First-principles data

B-type terbium sesquioxide / hybrid DFT (HSE06) (remark: 4f levels left out) / computed smallest valence-to-conduction band separation at the same k-point: 5.68 eV [experiment: Tb2O3 (Ia-3): band gap 3.8 eV (optical edge)]
BaYCuSe3 (Cmcm) / hybrid DFT (HSE06) / computed smallest valence-to-conduction band separation at the same k-point: 2.09 eV